Calculated properties

Formula & Symmetry & System & Method & Remark & Result & observed \\
\hline
stannite-type Cu$_2$ZnSnS$_4$ & - & - & M11 & - & theoretical widest gap near the Fermi level 5.946 eV; theoretical gap between filled and empty levels 5.946 eV & - \\
chalcopyrite MgSiAs$_2$ & - & substitutional Te impurity at the Si site (TeSi), 1-in-8 replacement & DFT-HSE06 & - & theoretical widest gap near the Fermi level 0.644 eV; theoretical gap between filled and empty levels 0.355 eV & undoped MgSiAs2 (I-42d): optical gap = 1.83 eV (at an unstated temperature) \\
HMnNiO3 & Cmc21 & - & r2SCAN0 & - & theoretical widest gap near the Fermi level 4.579 eV; theoretical gap between filled and empty levels 4.579 eV; largest spin moment on one atom 3.784 μB & - \\
monoclinic La1 Na2 Se4 Y1 & P2/m, no. 10 & neutral interstitial La (La$_\text{i}$), 32-atom host supercell & DFT-PBEsol & doubtful: the moment doesn't fit the electron count, so bands are partly filled on this k-mesh & theoretical widest gap near the Fermi level 1.518 eV; theoretical gap between filled and empty levels 0.000 eV & - \\